First-principles data

- ordered W0.5Mo0.5N [P3m1, trigonal]: DFT-PBEsol E_f -0.25 eV atom⁻¹
- ordered In0.75Ga0.25Se0.75S0.25 [P3m1, trigonal], neutral Se antisite on the S site (Se_S), 32-atom supercell, referenced to the pure elements: PET-OMat-S+D3(BJ) (machine-learned potential) defect formation enthalpy ΔH_f 0.22 eV
- L12 Fe3Pd [Pm-3m], (111) surface, 6.5 Å film: DFT-PBE density of states within about 0.2 eV of the Fermi energy 1.340 states/eV per atom, spin polarization near E_F -74.15 %, largest single-site spin moment (m_max) 2.864 μ_B
- CuPt-ordered GaAlAs2 [R3m]: PBE0@PBE theoretical widest DOS gap near the Fermi level E_F 2.200 eV, theoretical gap between the highest occupied and lowest unoccupied levels 2.200 eV
- La2SO6 [C2/c], (001) surface, 11.9 Å film: DFT-PBEsol theoretical minimum vertical band gap 4.101 eV [measured: bulk La2SO6 (monoclinic, C2/c): band gap = 5.3 eV]
- antifluorite diiridium phosphide (111), 12.9 Å thick: rev-vdW-DF2 theoretical bandgap energy 0.00 eV
- α-copper indium diselenide (110), 4.1 Å thick: DFT-PBE surface energy per unit area 0.26 J/m2
- C1 In1 Nb1 Sc1 [P-6m2, hexagonal]: DFT-PBEsol a-axis length 3.204 angstrom, lattice constant c 14.73 angstrom
- Ga1 In1 O3 [R3, rhombohedral], Zn-for-In substitution (Zn_In) (3-fold site), doped with 25% zinc: PBE+U theoretical widest DOS gap near the Fermi level E_F 1.867 eV, theoretical gap between the highest occupied and lowest unoccupied levels 0.000 eV [measured: undoped Ga1 In1 O3 (β-Ga2O3 type, C2/m): band gap = 3.3 eV (approximate)]
- Bi3 Na1 (0001) [P6_3/mmc, hexagonal], 5.6 Å thick: AM05 work function φ 3.40 eV
- Al2 Ga1 P3 (11-20) [P3m1, trigonal], 3.8 Å thick: DFT-PBEsol IP 5.79 eV
- Ta6C2N [P312], neutral C vacancy (site 1 of 2), 27-atom cell: DFT-PBE density of states within about 0.4 eV of the Fermi energy 0.428 states/eV per atom
- anatase titanium dioxide [I4_1/amd, tetragonal], neutral vacancy on the O sublattice (V_O), periodic cell with 30 atoms: DFT (r2SCAN) (remark: doubtful: the moment doesn't fit the electron count, so bands are partly filled on this k-mesh) total spin magnetic moment of the cell 0.951 μ_B, largest single-site spin moment (m_max) 0.151 μ_B
- Pb2SSe [R3m], (11-20) surface, 4.2 Å film: DFT (LDA) CBM depth below vacuum 3.47 eV
- scheelite zirconium germanate (001), 7.9 Å thick: DFT-PBEsol surface energy per unit area 1.09 J/m2
- C1 Cr1 N2 Nb2 (010) [Imm2, orthorhombic], 6.5 Å thick: DFT-PBEsol density of states within about 0.2 eV of the Fermi energy 0.460 states/eV per atom, spin polarization near E_F 11.19 %, largest single-site spin moment (m_max) 2.018 μ_B
- 2H-copper indium oxide: DFT (LDA) E_f -1.40 eV atom⁻¹
- B2 Fe1 Ni1 (010) [Amm2, orthorhombic], 4.4 Å thick: DFT-PBE density of states within about 0.2 eV of the Fermi energy 0.753 states/eV per atom, spin polarization near E_F -23.26 %, largest single-site spin moment (m_max) 2.152 μ_B
- alpha-tin monoxide [P4/nmm, tetragonal], two-dimensional crystal, 3-layer-thick film: PBEsol+D3 CBM depth below vacuum 3.80 eV [measured: SnO (P4/nmm): electron affinity = 3.8 eV (printed film about 4 nm thick, UPS)]
- Ni (nickel), thin film exposing the (11-20) face, t ≈ 8 Å, outermost Ni atoms replaced with Pd: DFT (LDA) density of states within about 0.2 eV of the Fermi energy 1.966 states/eV per atom, spin polarization near E_F -84.39 %, largest single-site spin moment (m_max) 0.829 μ_B
- Pb3Sn2Se2S3 [C2/m]: hybrid DFT (HSE06) theoretical bandgap energy 0.41 eV
- TaVC2 [P4/mmm]: WC density of states within about 0.2 eV of the Fermi energy 0.499 states/eV per atom, average Fermi velocity 5.207 10⁵ m/s
- YTaW4 [F-43m]: DFT-PBE atomic volume 18.8 Å3/atom
- O8 Ti3 W1 [Cmmm, orthorhombic], neutral vacancy on the O sublattice (V_O) (site 1 of 3), periodic cell with 24 atoms: DFT-PBE (remark: doubtful) density of states within about 0.4 eV of the Fermi energy 0.376 states/eV per atom, spin polarization near E_F 1.80 %
- ordered Ge0.125Si0.875 [R3, rhombohedral], N-for-Ge substitution (N_Ge), 1/4 substitution: PET-OMat-S (machine-learned potential) energy of substitution 0.36 eV
- 3R-MoSSe, Sb-for-Se substitution (Sb_Se), doped with 14.3% antimony: mBJ theoretical widest DOS gap near the Fermi level E_F 0.655 eV, theoretical gap between the highest occupied and lowest unoccupied levels 0.000 eV [measured: MoSSe (P3m1): band gap = 1.96 eV (film, 1 layer, 13 K, scanning tunnelling spectroscopy)]
- corundum-type indium oxide [R-3c, rhombohedral], neutral vacancy on the In sublattice (V_In), O-rich environment, 30 atoms per supercell: DFT (LDA) (remark: doubtful: it includes the strain energy of another functional's geometry) defect formation enthalpy ΔH_f 4.63 eV
- Bi3 Sb1 Se6, neutral vacancy on the Se sublattice (V_Se) (site 1 of 6) in a sheet, periodic cell with 20 atoms: PBE+D3(BJ) (remark: doubtful) IP 5.17 eV
- In3Al2GaZn3O12 [Cm]: PBE+D3 conduction-band effective mass 0.23 mₑ
- Br6 Sn1 Zn1 [R3, rhombohedral], two-dimensional crystal, 3-layer-thick film: PBE+D3(BJ) (remark: doubtful) CBM depth below vacuum 5.18 eV
- FeN (iron mononitride), thin film exposing the (110) face, t ≈ 9 Å, outermost Fe atoms replaced with Al: DFT (r2SCAN) theoretical bandgap energy 0.00 eV
- CuPt-ordered In0.5Ga0.5P (11-20), 8.0 Å thick: PET-OMat-S (machine-learned potential) surface energy per unit area 0.59 J/m2